Calculated properties

| Crystal | Symmetry | Case | measured | Method | Remark | Theoretical E_gap [eV] |
|---|---|---|---|---|---|---|
| BiFeNbO₆Sr | R3 | -2.25% biaxial strain in the (0001) plane, other dimensions held | - | PBE0-1/3 | - | 3.58 |
| Au₂BiP | I4̄2d | on the lattice of In2PBi | - | DFT-PBEsol | - | 0.00 |
| HfMn₂Ta | Cmmm | - | - | DFT-PBEsol | - | 0.00 |
| Ga₂GeO₆Zn | R3 | - | - | DFT-PBEsol | - | 2.23 |
| Cd₆HgS₇ | R3m | - | - | SG4 | - | 0.60 |
| RbLiMoO4 | P31c | -0.5% biaxial strain in the (0001) plane | - | DFT-r2SCAN | - | 4.93 |
| CaRuNi3O8 | R-3m | on the lattice of BaRuNi3O8 | - | DFT-PBEsol | - | 0.00 |
| Al₃Zn₃Zr₂ | Pmmm | -0.75% biaxial strain in the (100) plane | - | DFT-r2SCAN | - | 0.00 |
| skippenite (Bi2Se2Te) | R-3m | +3.6% uniaxial strain along [0001] | unstrained Bi2Se2Te (alloy, R-3m): band gap = 0.25 eV (ARPES at 10-80 K) | HSE06+D3 | - | 1.53 |
| Hg₃La₂Pt₃ | Amm2 | - | - | DFT-PBEsol | - | 0.00 |
| SrAg3 | P63/mmc | - | - | r²SCAN+SOC | - | 0.00 |
| beta-trilithium nitride | - | +1.5% shear strain between [11-20] and [1-100] | unstrained Li3N (hexagonal alpha-Li3N, P6/mmm): band gap = 2.18 eV (single crystal, optical measurement) | DFT-r2SCAN | - | 1.71 |
| L21-AlNi₂Ti | - | - | band gap = 0 eV (Heusler, a metal, no gap) | DFT (LDA) | - | 0.00 |
| Al₂P₂Sr | P6₃/mmc | - | - | PBEsol+D3 | doubtful: the gap is so narrow that the bands may be crossed or inverted | 0.05 |
| CoGe2F6 | P-1 | on the lattice of CrGe2F6 | - | DFT-HSE06 | - | 4.92 |
| AgInSn₂Te₄ | P2/m | -1.5% biaxial strain in the (100) plane | - | DFT-r2SCAN | - | 0.00 |
| Bi₂O₇Si₂ | C2/m | +1% biaxial strain in the (001) plane | - | DFT-PBEsol | - | 2.20 |
| 4Hb-TaS2 | P63/mmc | +1.5% biaxial strain in the (0001) plane, other dimensions held | - | HSE06+D3(BJ) | - | 0.00 |
| BiCoInNi₃ | P6̄m2 | - | - | HISS+SOC | - | 0.00 |
| Cd₂CuV | P4/mmm | - | - | PBEsol+DMFT | not the ground state | 0.00 |
| Au8In2SnPbSb4 | Cmmm | +3% shear strain between [100] and [010] | - | DFT-PBEsol | - | 0.00 |
| Bi₂Ga₃N | P4/mmm | - | - | N12 | - | 0.00 |
| CoCuNi₂Sn₄ | P3̄m1 | - | - | DFT (LDA) | - | 0.00 |
| platinum(IV) sulfide (PtS₂) | R3̄m | at 8 GPa | PtS2 (P-3m1) at ambient pressure: band gap = 0.7 eV (powder, quoted from Hulliger) | DD-r²SCANH | - | 1.30 |
| Ga₈Se₃Te₅ | Pm | Pm order with 36% unlike pairs | - | r²SCAN+D3(BJ) | - | 0.76 |
| C₁₀H₁₈Br₂N₄S₂Sn | P1̄ | +2.4% uniaxial strain along [010] | - | HSE06+D3(BJ) | doubtful: the cells may differ in a second way, such as a distortion that only some of them made, so their differences needn't come from the stated change | 4.61 |
| MgMoZr₂ | P4/mmm | +2.25% uniaxial strain along [001] | - | DFT-r2SCAN | - | 0.00 |
| MnPd₃Zn₄ | P4/mmm | +1% biaxial strain in the (001) plane | - | PBEsol+DMFT | - | 0.00 |
| Mg₂PbS₄Zn | P3m1 | - | - | DFT-PBEsol | - | 1.25 |
| In3GaN4 | R-3m | at 5 GPa | - | DFT (LDA) | - | 0.47 |
| Al₂C₂CrNb₃ | P3m1 | - | - | HSE12s | - | 0.00 |
| Ir₃Sc₄ | R3̄m | - | - | DFT-HSE06 | - | 0.00 |